Calculated properties

monoclinic Sn4SSeTe2 [Pm], -0.8% biaxial strain parallel to (001) by GLLB-SC → calculated Eg^dir 1.381 eV
monoclinic Br2Cl3F3 [Cm], +1.5% biaxial strain parallel to (001) by HSE06@PBE → calculated bandgap energy 3.08 eV
VNbN2 [P321] by MACE-MPA-0 (machine-learned potential) → formation energy per atom -0.84 eV per atom
tetragonal ordered In0.2Ga0.8As [I-4] by LDA (remark: doubtful: the gap is so narrow that the bands may be crossed or inverted) → calculated bandgap energy 0.11 eV [observed: In0.2Ga0.8As (alloy, F-43m): band gap 1.13 eV (film, 300 K, direct; epitaxial single crystal on (100) GaAs, n = 1e17-1e18 cm-3, electroreflectance)]
HfTaNb2N4 [P2/m] by r2SCAN (remark: doubtful: it includes the strain energy of another functional's geometry) → formation energy per atom -1.33 eV per atom
germanium(II) selenide, two-dimensional structure by r2SCAN → electron affinity 3.19 eV
rock salt scandium(III) nitride [Fm-3m] by GW (G0W0 from PBE) → calculated bandgap energy 0.73 eV [observed: band gap 0.9 eV]
Ag2MgHgAs2S6 [P1], +1.5% uniaxial strain along [100], other dimensions held by HSE06+D3(BJ) → calculated Eg^dir 2.537 eV
orthorhombic PbPdS2 [Imma], at 8 GPa by PBEsol → mean atomic volume 18.6 Å³/atom
hexagonal VSiC2 [P6_3mc], -0.75% [1-100] uniaxial strain by r2SCAN → mean atomic volume 10.9 Å³/atom
orthorhombic MnFePd3Ni3 [Amm2], +1.5% biaxial strain parallel to (001) by PBEsol → first-shell Ni bond distance (max.) 2.678 angstrom, lattice strain perpendicular to the (001) planes -1.741 %
trigonal MnSnNBi [P3m1] by RPBE (remark: not the ground state) → magnetic moment 1.00 Bohr magnetons per atom
tetragonal MnFe3 [P4/mmm], +2% biaxial strain parallel to (100) by PET-OMat-S (machine-learned potential) → mean atomic volume 11.4 Å³/atom
rhombohedral Hf3Si3N8 [R3], +1.5% [1-100] uniaxial strain by PBEsol → cell parameter along the c axis 6.655 angstrom, density 7.517 g/cc, average nearest-neighbor distance 1.803 angstrom, shortest center-to-vertex distance in the Hf coordination polyhedron 1.958 angstrom, first-shell Hf bond distance (max.) 2.199 angstrom, average strain perpendicular to the loading direction -0.398 %
zinc blende aluminium arsenide [F-43m], -1.5% biaxial strain parallel to (110) by PBEsol → mean atomic volume 22.5 Å³/atom [observed: unstrained AlAs (F-43m): volume 22.67 Å³/atom (diffraction)]
trigonal Ti3CN2 [P-3m1], +1.5% biaxial strain parallel to (11-20) by PET-OMAD-S (machine-learned potential) → mean atomic volume 9.7 Å³/atom
trigonal W2Mo2S7Se [P3m1] by PBE+D3(BJ) → calculated bandgap energy 0.74 eV
trigonal AgPd [P3m1], -2.4% biaxial strain parallel to (11-20) by PBE (remark: doubtful) → DOS within ~0.2 eV of EF 0.731 states/eV per atom
orthorhombic cobalt metal [Fmmm] by CHGNet 0.3.0 (machine-learned potential) (remark: not the ground state) → mean atomic volume 11.0 Å³/atom [observed: Co (Fm-3m): volume 11.13 Å³/atom (diffraction)]
tetragonal ordered InAs0.5Sb0.5 [P-4m2] by SevenNet-l3i5 (machine-learned potential) → min. optical phonon freq. at Γ (imag. as negative) 39.46 cm-1
cubic TmAg2In [Fm-3m] by r2SCAN+rVV10 → mean atomic volume 20.6 Å³/atom [observed: volume 20.24 Å³/atom (diffraction)]
hexagonal NaGaSSe [P-6m2] by PBE+D3(BJ) → density 3.422 g/cc, average nearest-neighbor distance 2.567 angstrom, unit cell dimension a 3.509 angstrom, cell parameter along the c axis 18.55 angstrom, ⟨d⟩ from the Na site to its 4 NNs 2.990 angstrom
trigonal InAl2Sb2As [P3m1] by MS2 → formation energy per atom -0.25 eV per atom
monoclinic Na2CoMnO4 [P2/c] by r2SCAN → magnetic moment 0.38 Bohr magnetons per atom
tetragonal AgLiZnS2 [I-4m2] by PET-OMat-S (machine-learned potential) → min. optical phonon freq. at Γ (imag. as negative) -60.98 cm-1
Cu2MnBr6, two-dimensional structure by PBE → electron affinity 5.91 eV
Sb2Se2Te, two-dimensional structure by PBEsol → formation energy per atom -0.20 eV per atom
orthorhombic TlGaSeTe [Fmmm], +2% [100] uniaxial strain by PBE → effective mass of electrons 0.48 m0
PbHgS2 [P3m1] by PBE → effective mass of electrons 0.18 m0
wurtzite GaP [P63mc], +1.6% biaxial strain in the (10-10) plane by PBE → mean atomic volume 21.3 Å³/atom [observed: unstrained GaP (F-43m): volume 20.24 Å³/atom (diffraction)]
cubic Mg2PtPd [Fm-3m] by PBEsol → DOS within ~0.2 eV of EF 0.369 states/eV per atom, average band velocity magnitude at EF 7.721 10⁵ m/s
In5GaTe4Se2, two-dimensional structure, +1% equibiaxial in-plane strain by PBEsol → average nearest-neighbor distance 2.684 angstrom, separation of the outermost nuclei along the surface normal 5.647 angstrom, shortest center-to-vertex distance in the Se coordination polyhedron 2.482 angstrom, first-shell Se bond distance (max.) 2.681 angstrom